DFT results

According to PBE, rock-salt NaCl (at 1 GPa) has a volume per atom of 22.3 Å^3/atom. Experiment gives NaCl (Fm-3m) at ambient pressure a volume of 22.42 Å³/atom (295 K, diffraction).
At the EAM (force field) level, Fe3Co2Ni [Cmmm] (remark: doubtful: it relaxed to a cell whose proportions differ from the given one's by over 8%) shows a bulk modulus B of 167 GPa.
According to PBE, TaVO4 [Cmmm] (+0.8% biaxial strain in the (001) plane) has a volume per atom of 11.4 Å^3/atom.
At the r2SCAN level, RbK2VF7 [No. 127] shows a theoretical E_CBM − E_VBM over the mesh k-points only (may exceed the true E_g, taken as 0 if below 0.1 eV) of 0.76 eV.
According to PET-OMat-S (machine-learned potential), Mn6SSe4Te [No. 156] (remark: without LO-TO splitting) has a highest Γ-point phonon frequency of 279 cm-1.
At the PW91 level, PtCo2Ni [P3m1] (-1.6% uniaxial strain along [1-100]) shows a density of states N(E) averaged over approximately E_F ± 0.2 eV of 0.898 states/eV per atom, an average Fermi velocity of 3.527 10⁵ m/s, a spin polarization near the Fermi level of -62.34 %, a max. atomic spin moment m_s of 1.793 Bohr magnetons, a strain-induced change in total energy of 3.102 meV/atom and an applied uniaxial stress (σ > 0 for tension) of -5.075 GPa.
According to AM05, NiCuAl2 [No. 160] (remark: doubtful) has an average Fermi velocity of 4.977 10⁵ m/s.
At the WC level, B3P2As [No. 44] shows a theoretical energy gap of 1.05 eV.
According to LAK, bcc Mo has a density of states N(E) averaged over approximately E_F ± 0.2 eV of 0.535 states/eV per atom, an average Fermi velocity of 8.103 10⁵ m/s, an orientationally averaged unscreened plasma frequency of 8.082 eV and a ρ × λ (directional average) of 6.896 10⁻¹⁶ Ω m². Experimentally, it has a plasma energy of 7.2 eV (295 K, Drude fit). Experimentally, Mo (Im-3m) has a product of resistivity and mean free path of 6.2 10⁻¹⁶ Ω m² (film, 295 K, by Fuchs' model, Fuchs-Sondheimer fit of resistivity against thickness).
At the PBE level, hcp Pd shows a volume per atom of 15.4 Å^3/atom. Experiment gives Pd (Fm-3m) a volume of 14.75 Å³/atom (diffraction).
According to PBE, polar orthorhombic HfO2 [No. 29] (+0.5% uniaxial strain along [100]) has a strain-induced change in total energy of 0.209 meV/atom and an applied uniaxial stress (σ > 0 for tension) of 1.433 GPa.
According to PBEsol, In2GaAs3 [No. 156] (+4.5% biaxial strain in the (0001) plane) has a theoretical energy gap of 0.00 eV.
According to TPSS, Ti4CN3 [No. 65] (-0.5% biaxial strain in the (100) plane) has a density of states N(E) averaged over approximately E_F ± 0.2 eV of 0.360 states/eV per atom.
According to HSE06@PBE, zircon-type HfSiO4 (+3.38% shear strain between [100] and [001]) has a theoretical lowest direct bandgap of 7.628 eV.
At the SCAN level, CaTiO3 [No. 99] (on the lattice of PbTiO3) (remark: doubtful: it relaxed to a cell whose proportions differ from the given one's by over 8%) shows a theoretical energy gap of 2.78 eV. In experiments on unstrained CaTiO3 (perovskite, Pnma), the band gap is 3.49 eV (commercial sample).
At the PBEsol level, ordered CsSn0.5Ge0.5Cl3 [No. 123] shows a unit-cell parameter a of 5.372 Å, a c lattice constant of 10.74 Å, a density ρ of 3.589 g/cc and a mean NN distance of 2.863 Å.
At the PBE level, Hf2Ta2Mo5Cr3 [P63/mmc] shows a volume per atom of 16.4 Å^3/atom.
At the PBEsol level, YTi2NbO8 [I-4] shows a density ρ of 5.221 g/cc, a mean NN distance of 1.895 Å, a unit-cell parameter a of 4.939 Å, a c lattice constant of 10.57 Å and a ⟨d_NN⟩ (Ti site, 4-fold coordination) of 1.848 Å.
At the r2SCAN level, Ba2TiSnO6 [No. 123] shows a theoretical energy gap of 2.97 eV.
At the PBE level, PrNi2Si2 [No. 139] shows a max. atomic spin moment m_s of 1.924 Bohr magnetons.
At the PBE+D3(BJ) level, ordered Sb2S1.5Te1.5 [No. 12] (at 1 GPa) shows a unit-cell parameter a of 19.88 Å, a lattice constant b of 4.049 Å, a c lattice constant of 6.857 Å, a density ρ of 5.832 g/cc, a mean NN distance of 2.763 Å and a shortest Sb–X distance (X in the first shell) of 2.596 Å.
At the r2SCAN level, ZnLu2O4 [No. 139] shows a theoretical lowest direct bandgap of 3.287 eV.
According to HSE06@PBE, ordered Ge1.5Sn1.5N4 [No. 6] has a theoretical energy gap of 1.68 eV.
At the PW91 level, Mo9PtCoCu [No. 99] shows a net magnetic moment μ of 0.04 μB per atom.
According to PBE, GaBAs2 [No. 156] has a unit-cell parameter a of 3.708 Å, a c lattice constant of 12.47 Å, a density ρ of 5.152 g/cc and a mean NN distance of 2.220 Å.
At the GFN1-xTB (tight binding) level, ordered Ge0.25Si0.75 [No. 6] (-3% biaxial strain in the (001) plane) shows a volume per atom of 21.6 Å^3/atom.
According to SevenNet-0 (machine-learned potential), Mg2HgSeTe2 [No. 156] has a C44 of 11.28 GPa, a Poisson's ratio ν_H in the Hill approximation of 0.351, a longitudinal sound speed in the polycrystalline material of 3.233 km/s, a v_t (polycrystal) of 1.550 km/s and a θ_D^el of 162.2 K.
According to PET-OMAD-S (machine-learned potential), InGaB2N4 [R3m] has a formation energy of -0.27 eV atom⁻¹.
According to PBE+U, Mn2Nb2O7 [Fd-3m] has a net magnetic moment μ of 0.00 μB per atom.
At the LAK level, SrPb2TeO6 [No. 225] shows a theoretical lowest direct bandgap of 2.688 eV.
According to PBE, GeHfO4 [No. 65] has a volume per atom of 11.4 Å^3/atom. Measurements on GeHfO4 (I41/a) find a volume of 10.34 Å³/atom (diffraction).
At the optB88-vdW level, ordered W0.75Mo0.25Se1.5Te0.5 [No. 25] (+5.4% shear strain between [010] and [001]) shows an electron effective mass m* of 0.72 m₀.